DFT results

When WMoS2Se2 (alloy, P63/mmc) is measured, the optical gap is 1.74 eV (nanostructure, UV-Vis absorbance). At the r²SCAN+D3(BJ) level, a neutral W vacancy in WMoS2Se2 (space group Cm) (36-atom cell) shows a calculated widest gap near the Fermi level of 0.486 eV and a calculated gap between filled and empty levels of 0.000 eV.
According to rev-vdW-DF2, WTaSe₄ (space group P-6m2, #187) has a lattice constant a of 3.375 Å and a lattice constant c of 13.00 Å.
At the MACE-MPA-0 (machine-learned potential) level, the (001) surface of rock-salt SnAs (space group Fm-3m) (14.3 Å film) shows a surface energy of 0.35 J/m².
At the PBE+D3 level, BiPbAg₂Li₄ (11-20) (space group R3m, #160) (11.8 Å thick layer) (remark: doubtful: it includes the strain energy of another functional's geometry) shows a surface energy of 0.80 J/m².
In the lab, Ga0.5In0.5As (alloy, F-43m) shows a band gap of 0.72 eV (polycrystal, 300 K, direct, n = 5e16 to 2.5e18 cm-3, photoconductivity). According to LAK, GaInAs₂ (space group P3m1, #156) has a calculated smallest direct gap of 0.444 eV.
At the PBE+D3 level, a two-dimensional structure of ZnMgBr₄ (space group P2/m, #10) (2L) shows a hole mass (harmonic mean over directions) of 0.920 m_e.
At the r²SCAN level, AlBSb₂ (11-20) (space group R3m, #160) (8.0 Å thick layer) shows an ionization potential of 4.94 eV.
According to PBE+D3, P substituting for Se (site 1 of 3) in Se5S (space group C2) (1 in 30) has a calculated widest gap near the Fermi level of 0.491 eV and a calculated gap between filled and empty levels of 0.000 eV.
According to GGA-PBEsol, SnHfSe₂S₂ (space group P1, #1) has a volume of 21.4 Å³ per atom.
At the GGA-PBE level, a neutral Sn vacancy in SrAg2Sn2 (space group I4/mmm) (25-atom cell, from the pure elements) shows a defect formation energy of 1.05 eV.
According to PBE+D3(BJ), a two-dimensional structure of BiSbTe₃ (space group P2/m, #10) (2L) has an ionization potential of 4.80 eV.
At the GGA-PBEsol level, ZrAlB4 (space group Pmmm) shows a density of states within about 0.4 eV of the Fermi level of 0.170 states/eV per atom.
At the GGA-PBE level, a neutral Ni-on-B antisite defect (Ni_B) in Ni₂B (space group I4/mcm, #140) (24-atom supercell) shows a mean outward shift of the defect site's first shell of neighbours of 0.100 Å and a largest shift of a host atom of 0.141 Å.
At the SevenNet-0 (machine-learned potential) level, HfSiC₂ (space group P3m1, #156) shows a volume of 12.9 Å³ per atom.
According to HSE06@PBE, Au substituting for Hg in a sheet of HgSO4 (1 in 4) has a calculated gap between filled and empty levels of 1.934 eV, a net spin moment of the cell of 1 μB and a largest spin moment on one atom of 0.450 μB.
According to GGA-PBEsol, Ir on the Nb site (Ir_Nb) (site 1 of 2) in Nb₂MgO₆ (space group P-42₁m, #113) (on 1 of 8 sublattice sites) has a substitution energy of 7.71 eV.
In the lab, the (001) surface of Fe (Im-3m) shows a work function of 4.67 eV ((001) face). According to r²SCAN, a (0 0 1) slab of ferrite (Fe) (14.2 Å thick layer) has a work function of 3.73 eV.
According to GGA-PBEsol, P on the O site (P_O) (next to 3 Cd and 1 Sn) in inverse spinel SnCd₂O₄ (space group Imma, #74) (on 1 of 16 sublattice sites) (remark: doubtful) has a net spin moment of the cell of 0.222 μB and a largest spin moment on one atom of 0.061 μB.
At the r²SCAN level, TaHfN₂ (space group P-6m2, #187) shows a density of states within about 0.2 eV of the Fermi level of 0.319 states/eV per atom and a mean Fermi velocity of 4.958 10⁵ m/s.
According to GGA-PBEsol, the (010) surface of VCoSi (space group Pnma) (5.3 Å film) has a work function of 4.78 eV.
At the PW91 level, TiZrLaNaO₆ (space group P2/m, #10) (remark: doubtful: it includes the strain energy of another functional's geometry) shows an energy of formation of -3.21 eV per atom.
According to WC, Al₂In₃P₃As₂ (11-20) (space group R3m, #160) (8.3 Å thick layer) (remark: doubtful: it includes the strain energy of another functional's geometry) has a surface energy of 0.69 J/m².
At the HSE06@PBE level, the (010) surface of BaNCSCl (space group P21/m) (4.6 Å film) shows an electron affinity of 1.81 eV.
According to RPBE, monoclinic CuF₂ (0 0 1) (7.0 Å thick layer) (remark: doubtful: it includes the strain energy of another functional's geometry) has a surface energy of 0.32 J/m².
At the GGA-PBEsol level, Al₃B₂P₅ (1 0 0) (space group Imm2, #44) (3.6 Å thick layer) shows an electron affinity of 4.25 eV.
At the GGA-PBE level, TaHfSi (1 1 0) (space group Fmmm, #69) (4.5 Å thick layer) shows a surface energy of 2.19 J/m².
According to GGA-PBEsol, Ge on the Si site (Ge_Si) (site 4 of 4) in SnSi₄C₅ (space group R3m, #160) (on 1 of 28 sublattice sites) has a calculated widest gap near the Fermi level of 0.971 eV and a calculated gap between filled and empty levels of 0.971 eV.
At the GGA-PBE level, ErLaO₃ (space group P3m1, #156) shows a lattice constant a of 3.813 Å, a lattice constant c of 6.007 Å, a density of 7.776 g/cm³, a mean distance to the nearest neighbour of 2.324 Å and a shortest distance between two atoms of 2.211 Å.
According to GGA-PBE, Au on the Ag site (Au_Ag) in PbAgLaSb (space group P4/nmm, #129) (on 1 of 8 sublattice sites) has a density of states within about 0.4 eV of the Fermi level of 0.575 states/eV per atom.
According to r²SCAN, MnYAs₂ (1 0 0) (space group P4/nmm, #129) (7.7 Å thick layer) has a work function of 4.00 eV.
At the r²SCAN level, the (11-20) surface of CaGa2 (space group P63/mmc) (6.8 Å film) (remark: doubtful) shows a density of states within about 0.2 eV of the Fermi level of 0.320 states/eV per atom.
At the PET-MAD-S 1.6 (machine-learned potential) level, TiZrO₄ (space group P2₁/m, #11) shows a volume of 10.9 Å³ per atom.